Cd2 Mn1 O4 (Fmmm) (at 2.5 GPa) was studied in DFT-LDA, where its V/N equals 10.8 Å^3/atom.

Pb2Sn2Se3Te3 (Cm) was studied in rVV10, where its V/N equals 31.5 Å^3/atom.

Within GFN1-xTB (tight binding), ordered Sn0.125Si0.875C (Cm) (at 9 GPa) is found to have a V/N of 11.0 Å^3/atom.

Within PBEsol+D3, ordered InGa0.5Al0.5Se3 (P-6m2) is found to have a V/N of 24.4 Å^3/atom.

Within MACE-MPA-0 (machine-learned potential), K2 N6 Ni1 O12 Sr1 (Fm-3) (at 4.5 GPa) is found to have a V/N of 12.6 Å^3/atom. Measurements on K2 N6 Ni1 O12 Sr1 (Fm-3) at ambient pressure find a volume of 13.18 Å³/atom (diffraction).

Within revTPSS, Pd (Fm-3m) is found to have a V/N of 14.6 Å^3/atom. In the lab, it shows a volume of 14.71 Å³/atom (diffraction).

Within DFT-LDA, ordered Cd0.25Zn0.75S (P-43m) is found to have a V/N of 20.2 Å^3/atom.

ScAuGe (P63mc) (+1% biaxial strain in the (11-20) plane) was studied in DFT (r2SCAN), where its V/N equals 18.9 Å^3/atom. In experiments on unstrained ScAuGe (P63mc), the volume is 18.34 Å³/atom (diffraction).

TaZrC (P3m1) was studied in DFT (PBE), where its V/N equals 15.4 Å^3/atom.

ordered Sn0.125Ge0.875 (P3m1) was studied in GFN1-xTB (tight binding), where its V/N equals 25.2 Å^3/atom.

cubic ReO3 was studied in DFT (r2SCAN), where its V/N equals 13.3 Å^3/atom. In the lab, it shows a volume of 13.02 Å³/atom (diffraction).

Within DFT-LDA, GeBiSb3S7 (P3m1) is found to have a V/N of 22.4 Å^3/atom.

O1 Sb4 Se4 Te1 (Cm) (-0.5% biaxial strain in the (100) plane) was studied in SevenNet-0+D3(BJ) (machine-learned potential), where its V/N equals 26.6 Å^3/atom.

Within DFT (r2SCAN), O2 Ti1 (P4_2/nmc) is found to have a V/N of 9.8 Å^3/atom. When O2 Ti1 (P42/mnm) is measured, the volume is 10.41 Å³/atom (diffraction).

Within DFT (PBE), ilmenite-type MnSnO3 (R-3) is found to have a V/N of 12.4 Å^3/atom. Experimentally, it has a volume of 12.02 Å³/atom (diffraction).

2H-ZnS was studied in DFT-LDA, where its V/N equals 18.5 Å^3/atom. Measurements on it find a volume of 19.81 Å³/atom (diffraction).

Within DFT (PBEsol), ordered In0.75Ga0.25P0.5As0.5 (Cm) (-1% uniaxial strain along [010]) is found to have a V/N of 25.2 Å^3/atom.

Sn3Si (P-4m2) was studied in DFT (PBEsol), where its V/N equals 30.7 Å^3/atom.

Within vdW-DF-cx, ordered In0.5Ga0.5Se (P4/mmm) (+4.5% biaxial strain in the (001) plane) is found to have a V/N of 24.1 Å^3/atom.

ordered In0.5Al0.5P0.5As0.5 (R3m) was studied in DFT (PBE), where its V/N equals 24.9 Å^3/atom.

Within DFT (PBEsol), Al1 Ba2 O6 Sb1 (P4/mmm) is found to have a V/N of 12.7 Å^3/atom.

La2FeAlO6 (P4/mmm) was studied in PET-OMat-S (machine-learned potential), where its V/N equals 11.3 Å^3/atom.

ordered Ba0.5Ca0.5SnO3 (P4/mmm) was studied in rigid-ion Morse (force field), where its V/N equals 13.5 Å^3/atom.

Within DFT (PBE), rock-salt CsBr (Fm-3m) is found to have a V/N of 50.6 Å^3/atom.